Task: estimate the DFT-r2SCAN result for orthorhombic thallous bromide.
Answer: volume 34.2 Å³/atom
Measurements on TlBr (Pm-3m) find a volume of 31.52 Å³/atom (diffraction).

Task: estimate the MS2 result for c-hafnium dioxide.
Answer: volume 10.6 Å³/atom
Experiment gives it a volume of 11.15 Å³/atom (diffraction).

Q: What does DFT-r2SCAN give for intermetallic Au2Cu2InAg (I4mm, No. 107)?
A: The volume is 17.4 Å³/atom.

Task: estimate the DFT-PBEsol result for Zn2SiMoO7 (Cm, No. 8).
Answer: volume 12.0 Å³/atom

Task: estimate the DFT-PBEsol result for Tl3AsS3 (R3m, No. 160).
Answer: volume 25.7 Å³/atom
Measurements on it find a volume of 26.41 Å³/atom (diffraction).

Task: estimate the DFT-r2SCAN result for SrBi2TiO6 (strontium bismuth titanium oxide) (P4/mmm, No. 123).
Answer: volume 15.8 Å³/atom

Q: What does Stillinger-Weber (force field) give for Zn6S5Se (P3m1, No. 156)?
A: The volume is 20.3 Å³/atom.

Q: What does WC give for WN (tungsten mononitride) (P63mc, No. 186)?
A: The volume is 11.7 Å³/atom.
Measurements on WN (P-6m2) find a volume of 10.23 Å³/atom (diffraction).

Q: What does DFT-PBE give for LiAgIn2Te4 (lithium silver indium telluride) (I-4, No. 82)?
A: The volume is 34.4 Å³/atom.

Q: What does DFT-PBE give for Zr3GeO8 (Pmmm, No. 47) (uniaxially strained by +2% along [010])?
A: The volume is 12.5 Å³/atom.
Experimentally, unstrained Zr3GeO8 (I-42m) has a volume of 10.91 Å³/atom (diffraction).

Task: estimate the DFT-PBEsol result for intermetallic LaAl6 (P4/nbm, No. 125).
Answer: volume 20.2 Å³/atom

Q: What does DFT (LDA) give for WMoS2Se2 (P3m1, No. 156)?
A: The volume is 18.2 Å³/atom.

Q: What does MACE-MPA-0 (machine-learned potential) give for intermetallic LuYAu2Bi4 (P4mm, No. 99)?
A: The volume is 26.8 Å³/atom.

Task: estimate the DFT-PBEsol result for ordered Zr0.25Ti0.75O2 (Cm, No. 8).
Answer: volume 12.6 Å³/atom

Task: estimate the PBE+D3(BJ) result for BiSbTe3 (R3m, No. 160).
Answer: volume 32.6 Å³/atom

Task: estimate the Tersoff (force field) result for ordered Si0.5Ge0.5 (Imm2, No. 44) (biaxial ε∥ = -1.5%, (100) plane).
Answer: volume 20.8 Å³/atom

Q: What does optB88-vdW give for PtPdTe2S2 (Pm, No. 6) (biaxial ε∥ = -0.8%, (001) plane)?
A: The volume is 22.3 Å³/atom.

Q: What does PBE+U give for EuCo12C6 (europium cobalt carbide) (R-3m, No. 166)?
A: The volume is 9.7 Å³/atom.

Task: estimate the PET-OMat-S (machine-learned potential) result for LuTiAl2O6 (lutetium titanium aluminum oxide) (P4/mmm, No. 123) (at p = 6 GPa).
Answer: volume 9.5 Å³/atom

Task: estimate the DFT-PBE result for ordered Ga0.75Al0.25N (Cm, No. 8) (biaxial ε∥ = +1%, (100) plane).
Answer: volume 11.7 Å³/atom

Task: estimate the MACE-MPA-0 (machine-learned potential) result for GdYH2O4 (Pm, No. 6).
Answer: volume 11.7 Å³/atom

Q: What does DFT-PBEsol give for CaCuP (calcium copper phosphide) (P63/mmc, No. 194) (biaxial ε∥ = -1%, (0001) plane)?
A: The volume is 17.6 Å³/atom.

Q: What does DFT-PBE give for SnGeSi2O8 (Pm, No. 6) (biaxial ε∥ = -2%, (010) plane)?
A: The volume is 9.3 Å³/atom.

Q: What does DFT-PBEsol give for BaSr3Si4N8 (Cm)?
A: The volume is 14.0 Å³/atom.